First-principles data

[DFT (r2SCAN)] HfTeS [P-3m1]: crystallographic density Dx = 6.79 g/cc, formation energy with respect to competing phases = 46 meV/atom, cohesion energy = 5.23 eV atom⁻¹, DOS at EF = 0.22 per eV per atom
[DFT (r2SCAN)] ordered Ga₀.₅Al₀.₅P [R3m]: bulk modulus K = 89 GPa
[DFT (r2SCAN)] C1 Cr2 Os6 [P-3m1]: maximum atomic magnetic moment μ_max = 0.99 Bohr magnetons, magnetization = 0.00 T, absolute value of the spin polarization at EF = 0.00 %, energy of the lowest non-ferromagnetic order relative to the ferromagnetic state = -22.8 meV per magnetic atom
[DFT (PBEsol)] MgCoGe [P4/nmm]: average volume per atom = 15.1 Å3/atom
[r2SCAN+U] As2 Cu1 O8 Zn2 [P-1]: crystallographic density Dx = 5.03 g/cc, formation energy with respect to competing phases = -16 meV/atom; vs measured: density = 5.23 g/cm³ (stranskiite, printed as specific gravity)
[DFT (PBEsol)] Fe4 Ru1 Si5 [Pmma], (100) facet, no spin: γ_surf = 1.92 J m⁻²
[optB86b-vdW] Cs1 Mo3 S3 [P6₃/m]: average volume per atom = 23.4 Å3/atom
[hybrid DFT (HSE06)] O6 Po1 Ti2 [P-1]: εs = 51.6
[DFT (r2SCAN)] KHgC4 [P6/mmm]: E_form = -0.12 eV atom⁻¹
[r2SCAN+rVV10] S8 Sr1 Ti1 Tl5 V1 [P2₁2₁2]: bulk modulus K = 33 GPa
[DD-RSH-CAM with spin-orbit coupling] As2 Mg1 O6 [P-31m]: calculated Eg^dir − Eg (DD-RSH-CAM) = 0.11 eV
[r2SCAN+rVV10] tetragonal WSi₂ [I4/mmm]: average volume per atom = 13.3 Å3/atom; vs measured: volume = 13.48 Å³/atom (diffraction)
[Boltzmann equation in the hybrid HSE06] Ge1 P1 S1 [Pnma], temperature: 300: HSE06-BTE ⟨κl⟩ at room temperature = 13.16 W/mK, phonon thermal conductivity κph at room temperature in the direction of poorest heat conduction, calculated with HSE06 = 4.31 W/mK, HSE06 anisotropy ratio (max/min) of the lattice thermal conductivity at room temperature = 6.8, mean relative phonon linewidth at room temperature (HSE06) = 0.6 %, coherence (tunnelling) conductivity normalised to total κL at room temperature (HSE06 + BTE) = 0.95 %
[DFT (r2SCAN)] high-pressure orthorhombic WO₂: bulk modulus K = 243 GPa
[an optimally tuned hybrid (PBE-based, with a spin-orbit correction)] Cd3 Ge1 Li2 S1 Se2 Te3 [P1]: calculated optimally tuned hybrid-functional separation between the lowest direct gap and the fundamental gap = 0.01 eV
[Boltzmann equation in r2SCAN+U] Ni9 O14 [C2/m], temperature: 300: mean fractional phonon linewidth ⟨Γ/ω⟩ at room temperature from r²SCAN+U = 0.7 %, off-diagonal share of the phonon thermal conductivity at room temperature in an r2SCAN+U BTE calculation = 1.63 %
[MPB, on r2SCAN with the gap of HSE06] Hf3 O12 Pb4 Ti1 [R3]: minimum center-to-center spacing of two waveguides at a wavelength of 532 nm = 651 nm
[hybrid DFT (HSE06)] K2 N4 O3 [P-42₁m]: calculated energy gap = 3.40 eV
[DFT (r2SCAN)] F3 O1 V1 [P-42₁m]: electronic contribution to the dielectric constant from r2SCAN = 2.61
[r2SCAN+rVV10] Bi2 Mo3 Te3 [P2₁/m], (100) facet: γ_surf = 0.20 J m⁻²
[hybrid DFT (HSE06)] Zn2P2O7 [P-1]: average volume per atom = 11.4 Å3/atom; vs measured: Zn2P2O7 (C2/c): volume = 11.02 Å³/atom (350 K, diffraction)
[Boltzmann equation in PET-MAD, on a structure that the potential relaxed and DFT didn't] Al1 As1 Se1 Zn1 [P3m1], temperature: 300, grain: 20: directionally averaged lattice contribution to the thermal conductivity at room temperature (MLFF + BTE) = 17.84 W/mK, largest eigenvalue of the κl tensor at room temperature (MLIP + BTE) = 18.94 W/mK, κL along the lowest-κ direction at room temperature (MLIP, BTE) = 15.64 W/mK, ratio of κL along the most conductive direction to that along the least conductive at room temperature (Boltzmann transport, ML interatomic potential) = 1.21, average isotopically pure lattice thermal conductivity at room temperature (BTE, machine-learning potential) = 18.43 W/mK, mean relative phonon linewidth at room temperature (BTE, machine-learning potential) = 0.81 %
[an independent-particle absorption spectrum (r2SCAN, shifted to G0W0's gap)] Ca1 Dy14 S18 Se6 Zr1 [C2], gap: G0W0, wavelength: 589, thickness: 500 (remark: 4f levels left out): calculated absorption onset relative to the band gap = 0.96 eV, index of refraction n for 589 nm light = 2.49, birefringence value (Δn) at λ = 589 nm = 0.125
[Boltzmann equation in the hybrid HSE06] Hf1 Hg1 O8 V2 [I-4], temperature: 300: HSE06-BTE ⟨κl⟩ at room temperature = 2.60 W/mK, lowest principal lattice thermal conductivity (LTC) at room temperature from an HSE06 phonon BTE calculation = 1.94 W/mK, lattice thermal conductivity anisotropy ratio κ_max/κ_min at room temperature (BTE, HSE06) = 1.51, avg. phonon linewidth/frequency (300 K, BTE, HSE06) = 3.34 %, coherence (tunnelling) conductivity normalised to total κL at room temperature (HSE06 + BTE) = 21.68 %
[hybrid DFT (HSE06)] Ag1 Ir3 S6 [C2/m]: calculated smallest valence-to-conduction band separation at the same k-point = 1.80 eV, calculated band gap with SOC = 1.71 eV, crystallographic density Dx = 7.60 g/cc, formation energy with respect to competing phases = 29 meV/atom
[hybrid DFT (HSE06)] Ga2 O5 Pb1 [P2₁/c]: net magnetic moment μ = 0.00 μ_B/atom
[DFT (r2SCAN)] S1 Se1 Si1 [I2₁2₁2₁]: modulus of rigidity = 20 GPa, elastic modulus (E) = 47 GPa
[DFT (r2SCAN)] Al1 Ga2 Ge1 Os1 Tc1 [C2], (110) facet (remark: may be polar): γ_surf = 1.84 J m⁻²
[r2SCAN+rVV10] Ga2 In1 P3 [Cmc2₁]: calculated smallest valence-to-conduction band separation at the same k-point = 1.64 eV
[DFT (PBEsol)] Ge1 In8 O8 [Fm-3m], (110) facet: γ_surf = 0.51 J m⁻²
[RPBE] Fe2CoNi [Fm-3m], compare: mixture: GGA-RPBE energy gap = 0.00 eV
[r2SCAN+U with independent particles and r2SCAN+U's gap] O3 Ti1 V1 [R-3], gap: own, wavelength: 589, thickness: 500: polarization-dependent absorption edge shift = 0.00 eV, absorption coefficient at 589 nm = 32.98 per μm, photovoltaic efficiency limit for an absorber thickness of 500 nm = 23.5 %, ion-clamped dielectric constant within the independent-particle approximation (IPA) = 9.43